First-principles data

DFT-HSE06 predicts that Cd2MgSe3 [Imm2, no. 44] has a calculated least direct gap of 2.16 eV and a calculated band gap with spin-orbit coupling of 2.06 eV.

DFT-HSE06 gives TlFe2AuCl8 [P-1] a calculated least direct gap of 2.86 eV and a calculated band gap with spin-orbit coupling of 2.66 eV.

DFT-HSE06 predicts that perovskite rubidium copper trifluoride [I4/mcm, no. 140] has a calculated least direct gap of 4.66 eV.

DFT-HSE06 gives Ga3Cm(BO3)4 [R32, no. 155] a calculated least direct gap of 6.62 eV and a calculated band gap with spin-orbit coupling of 5.78 eV.

DFT-HSE06 gives yttrium indate [P6_3/mmc, no. 194] a calculated least direct gap of 3.96 eV and a calculated band gap with spin-orbit coupling of 3.58 eV. In the lab, YInO3 (P63cm) shows a band gap of 3.8 eV (powder, diffuse reflectance edge).

DFT-HSE06 predicts that monoclinic CsSnCl3 [P21/c] has a calculated least direct gap of 3.61 eV, a calculated band gap with spin-orbit coupling of 3.55 eV and a calculated least direct gap with spin-orbit coupling of 3.55 eV. When it is measured, the optical gap is 3.33 eV (at room temperature, by UV-visible absorption spectroscopy, on a powder).

r²SCAN+U gives Mo2Na3O6Sc [C2/m, no. 12] a calculated least direct gap of 3.88 eV.

DFT-HSE06 predicts that CaCl6MgTl2 [C2/m, no. 12] has a calculated least direct gap of 5.08 eV, a calculated band gap with spin-orbit coupling of 4.73 eV and a calculated least direct gap with spin-orbit coupling of 4.80 eV.

DFT-HSE06 gives titanite-type AlCaO5Ta a calculated least direct gap of 5.65 eV, a calculated band gap with spin-orbit coupling of 5.54 eV and a calculated least direct gap with spin-orbit coupling of 5.61 eV.

DFT-HSE06 gives C4H18Cl2CuN10O2 [P-1, no. 2] a calculated least direct gap of 4.39 eV.

DFT-HSE06 gives BCaN3Sr2 [P4/mmm, no. 123] a calculated least direct gap of 1.71 eV and a calculated band gap with spin-orbit coupling of 1.68 eV.

DFT-HSE06 gives O4ScW [Cmmm, no. 65] a calculated least direct gap of 2.03 eV.